Computed values

Q: What does DFT-r2SCAN give for YCuSeS (P3m1)?
A: The minimum directional electron effective mass is 0.646 m₀, the heaviest principal electron mass is 7.399 m₀, the electron DOS mass is 3.353 m₀, the interband spacing to the next-higher band at the electron band edge is 2.02 eV, the hole effective mass in the lightest direction is 0.602 m₀ and the largest principal effective mass of holes is 1.091 m₀.

Q: What does DFT-r2SCAN give for CaMgPt (Pnma)?
A: The mass per unit volume is 6.64 g/cm^3, the formation energy ΔEcp relative to the most competing phases is -67 meV atom⁻¹, the cohesion energy is 4.03 eV atom⁻¹ and the electronic density of states at the Fermi level N(EF) is 0.34 per eV per atom.

Task: estimate the DFT-r2SCAN result for PtP2H2 (Pbca).
Answer: ε_inf 9.56

Q: What does derived from perturbation theory for the dielectric response (r²SCAN) give for BiInTe3 (R3m)?
A: The maximum principal refractive index n_max is 4.53 and the average Born effective charge of In is 4.81 e.

Task: estimate the r²SCAN with independent particles and HSE06's gap result for Ca3AsCl3 (I4132).
Answer: variation of the optical absorption onset with polarisation 0.00 eV and abs. coeff. (589 nm) 0.00 per μm

Task: estimate the DFT-HSE06 result for BaZrS3 (I4/mcm).
Answer: computed bandgap 1.84 eV
Experiment gives BaZrS3 (orthorhombic perovskite, Pnma) a band gap of 1.96 eV (single crystal, 80 K, photoluminescence).

Q: What does DFT-HSE06 give for stannite CuZn2GaSe4?
A: The ΔHf is -0.75 eV atom⁻¹.

Q: What does r²SCAN+rVV10 give for TeO2 (P212121) (NSP calculation)?
A: The atomic volume is 15.1 Å³ per atom.
In the lab, TeO2 (P212121) shows a volume of 15.23 Å³/atom (diffraction).